Simulation summary

hafnon (HfSiO4) | MACE-MPA-0+D3(BJ) (machine-learned potential) | volume: 10.8 Å3/atom [experiment: volume 10.73 Å³/atom (diffraction)]